Formula & Symmetry & Case & Functional & Remark & Result & measured \\
\hline
BaCa₂Sb₂ & Pnma & - & r²SCAN & - & formation enthalpy -1.19 eV/atom & - \\
SrLaCuO4 & I4mm & - & r²SCAN & - & atomic volume 13.1 Å³/atom & - \\
WC/HfO₂/SiO₂ (t_HfO₂ = 2.8 nm, t_SiO₂ = 0.4 nm) & - & - & our DFT code (LDA) & - & threshold voltage (Vt) -0.00107 V; log10(JG) -5.20 A/cm²; effective WF 4.20 eV; work of separation 2.50 J/m2 & - \\
Pr₂Rh₃Ge₅ & Ibam & - & r²SCAN & - & formation enthalpy -0.86 eV/atom & - \\
KYNi₄As₄ & P4/mmm & - & r²SCAN & - & formation enthalpy -0.62 eV/atom & - \\
Cu₄Zn₂Sc₂S₇ & R3m & element: Cu, temperature: 600, vacancies: 0 & PET-OMAD, by classical dynamics & an upper limit & log10 of the Cu tracer diffusivity (or its upper bound) at 600 K in the defect-free crystal from universal MLIP molecular dynamics -5.73 cm²/s & - \\
Pd3As2Se2 & P-3m1 & (0001) surface & r²SCAN & - & work function Φ 5.49 eV & - \\
Nb₃B₃C & Cmcm & - & r²SCAN & - & atomic volume 10.5 Å³/atom & volume 10.47 Å³/atom (diffraction) \\
Ba–O complex in 20-nm-thick Ga₁₇In₁₉N₃₆ & - & - & VASP (PBE+U) & - & defect level position above Ev 0.6001 eV; nonradiative electron capture barrier 0.180 eV & - \\
TlBi(AsO₄)₂ & C2 & - & HSE & - & theoretical lowest direct bandgap 3.68 eV & - \\
SnSi2O6 & C2 & - & r2SCAN, under hydrostatic pressure & - & bulk modulus from hydrostatic compression 32 GPa & - \\
CaLuPd2 & Fm-3m & (110) surface & GGA-PBE & - & work function Φ 3.11 eV & - \\
Al2O3: α-Al2O3 with 1 N added and 3 O removed, in charge state +1, structure f6ee39 & - & - & our DFT code (PBEsol) & - & E_rel (start = 0) -0.24 eV & - \\
NaHf₃Pd₅(001) surface & P4/nmm & - & r2SCAN+rVV10 & - & work function Φ 2.25 eV & - \\
C15 ScIr2 & Fd-3m & - & r²SCAN & - & formation enthalpy -0.81 eV/atom & formation enthalpy -199 kJ/mol, or -0.687 eV per atom (by direct synthesis calorimetry) \\
LaRuGe(010) surface & Cmcm & - & r²SCAN & - & surface energy σ 0.25 J/m2 & - \\
Ca₂Al₆O₁₁ & P4₂/mnm & neutral calcium vacancy (V_Ca), Ca-rich & r²SCAN & - & formation energy 8.34 eV & - \\
Ca₂ZnO₂Cl₂ & I4/mmm & - & r2SCAN+rVV10 & - & net magnetization 0.00 μB per atom & - \\
Rb₃PdF₅ & P4/mbm & - & r²SCAN & - & formation enthalpy -2.48 eV/atom & - \\
CoPt4CuAl2 & I4/mmm & - & r²SCAN & - & formation enthalpy -0.69 eV/atom & - \\
BaLa₂Rh₃Si₃ & Pmmn & - & r2SCAN+rVV10 & - & net magnetization 0.00 μB per atom & - \\
ErLuCl₆ & C2 & - & HSE & 4f levels left out & theoretical Eg 6.10 eV & - \\
yttrium oxide sulfide (Y₂O₂S) & Immm & - & r²SCAN & - & net magnetization 0.00 μB per atom & - \\
UMoO₄F₄ & P321 & - & r2SCAN+rVV10 & - & atomic volume 16.8 Å³/atom & - \\
threefold-coordinated oxygen vacancy adjacent to Sn in HfO₂ at Δμ(O) = −3 eV & - & - & VASP (PBEsol, Makov-Payne) & Fermi level 2 eV below the conduction edge & defect formation energy (DFE) 1.77 eV & - \\
Ge junction formed by a 15 s drive-in at 800 °C from a 30 nm layer with 3×10²⁰ cm⁻³ P into a background doping of 1×10¹⁷ cm⁻³ Al & - & - & VASP (LDA) & - & active dopant concentration at the surface 7.38 10¹⁹ cm⁻³ & - \\
half-Heusler LuPdBi & F-43m & (110) surface & r2SCAN+rVV10 & - & work function Φ 3.80 eV & - \\
Sc-doped Al (0.15% Sc, grain size d = 200 nm, Σ5(310) GBs) & - & - & VASP (PBEsol) with Borisov's relation & - & activation energy for host-metal diffusion in the solute-covered grain boundary 0.855 eV; residual solute content in the grains 0.088 at%; seg. energy -0.634 eV; log₁₀ of the time to failure in hours 1.01 & - \\
CdInIO6 & P42nm & - & HSE06+D3 & - & formation enthalpy -0.88 eV/atom & - \\
MoS2: monolayer MoS2 with 2 O and 1 H added, and 1 Mo removed, structure 8022d4 & - & - & r²SCAN & - & E_rel (start = 0) 0.09 eV & - \\
Si₂O₃S & Ima2 & - & r2SCAN+rVV10 & - & formation enthalpy -2.43 eV/atom & - \\
GaAlS₃ & P-3m1 & - & r2SCAN+D4 & - & net magnetization 0.00 μB per atom & - \\